First-principles data

Calculations on monoclinic Rb2Si5O11 in C2, #5 with r²SCAN+rVV10 yield a formation energy from the elements of -2.88 eV/atom.
With r²SCAN, we obtain for KNi2Cu2Sn2 in R-3m a formation energy from the elements of -0.07 eV/atom.
Calculations on monoclinic CaHPO4 in Cc, #9 with r²SCAN yield a formation energy from the elements of -2.56 eV/atom. When CaHPO4 (P-1) is measured, the formation enthalpy is -1814.4 kJ/mol (single crystal, 298 K).
Calculations on orthorhombic YBS3 in Pna21, #33 with r²SCAN+rVV10 yield a formation energy from the elements of -1.45 eV/atom.
With r²SCAN, we obtain for Na7Lu8PdS16 in Cm a formation energy from the elements of -2.00 eV/atom.
Calculations on rhombohedral NbNaN2 in R-3m, #166 with r²SCAN yield a formation energy from the elements of -0.99 eV/atom.
With r²SCAN, we obtain for CaRhSi in Pnma a formation energy from the elements of -0.85 eV/atom.
Calculations on Pd2As in P-62m with r²SCAN yield a formation energy from the elements of -0.36 eV/atom.
With HSE06+D3, we obtain for monoclinic TaS2Cl2 in C2/m, #12 a formation energy from the elements of -1.16 eV/atom.
With GGA-PBE, we obtain for L12 Co3Cr a formation energy from the elements of 0.03 eV/atom.
Calculations on chalcopyrite ZnSiSb2 with r²SCAN yield a formation energy from the elements of -0.03 eV/atom.
Calculations on orthorhombic GeO in Pnma, #62 with r²SCAN+D4 yield a formation energy from the elements of -1.21 eV/atom. Experimentally, GeO (amorphous) has a formation enthalpy of -60.8 kcal/mol (Knudsen mass spectrometry).
Calculations on tetragonal K4OBr2 in I4/mmm, #139 with r²SCAN yield a formation energy from the elements of -1.65 eV/atom.
With r²SCAN, we obtain for tetragonal InPd2Dy5 in P4/mmm, #123 a formation energy from the elements of -0.61 eV/atom.
Calculations on orthorhombic BiPtSb in Pca21, #29 with r²SCAN+rVV10 yield a formation energy from the elements of -0.39 eV/atom.
Calculations on tetragonal Rh2KAs2 in I4/mmm, #139 with GGA-PBE yield a formation energy from the elements of -0.61 eV/atom.
With vdW-DF-cx, we obtain for trigonal Ti2AgS4 in P3m1, #156 a formation energy from the elements of -1.13 eV/atom.
With rev-vdW-DF2, we obtain for HfNI in Pmmn a formation energy from the elements of -1.52 eV/atom.
With r²SCAN, we obtain for rhombohedral LaOF in R-3m, #166 a formation energy from the elements of -4.16 eV/atom. When it is measured, the formation enthalpy is -1211 kJ/mol, or -4.184 eV/atom (powder, 298 K, oxide melt drop solution calorimetry).
With LDA, we obtain for tetragonal PtIr2Mg4 in I4/mmm, #139 a formation energy from the elements of -0.45 eV/atom.
Calculations on rhombohedral Co4FeMnGe2 in R-3m, #166 with r²SCAN yield a formation energy from the elements of -0.26 eV/atom.
Calculations on orthorhombic PbCa3S4 in Pmmm, #47 with r²SCAN yield a formation energy from the elements of -2.00 eV/atom.
With r²SCAN+rVV10, we obtain for orthorhombic GaAgTeS in Pmm2, #25 a formation energy from the elements of -0.38 eV/atom.
Calculations on monoclinic PdSO4 in C2/c, #15 with r²SCAN yield a formation energy from the elements of -1.06 eV/atom.
Calculations on monoclinic YPI in C2/m, #12 with r²SCAN+rVV10 yield a formation energy from the elements of -1.39 eV/atom.
Calculations on tetragonal AuBaGe3 in I4mm, #107 with r²SCAN+rVV10 yield a formation energy from the elements of -0.50 eV/atom.
With r²SCAN+rVV10, we obtain for perovskite NiCaH3 a formation energy from the elements of -0.54 eV/atom.
Calculations on LuFeB4 in Pbam with r²SCAN yield a formation energy from the elements of -0.62 eV/atom.
With r²SCAN, we obtain for tetragonal Pt6P in P4/mmm, #123 a formation energy from the elements of -0.20 eV/atom.
With r²SCAN, we obtain for cubic Li2SO4 in Fd-3m, #227 a formation energy from the elements of -1.95 eV/atom. Measurements on Li2SO4 (P21/c) find a formation enthalpy of -1434 kJ/mol (298 K).
With r²SCAN+D4, we obtain for alpha-PtO2 in P63mc, #186 a formation energy from the elements of -0.58 eV/atom. Experimentally, PtO2 (phase not stated) has a formation enthalpy of -133.3 kJ/mol.
With r²SCAN, we obtain for tetragonal BiAgSr in P4/nmm, #129 a formation energy from the elements of -0.68 eV/atom.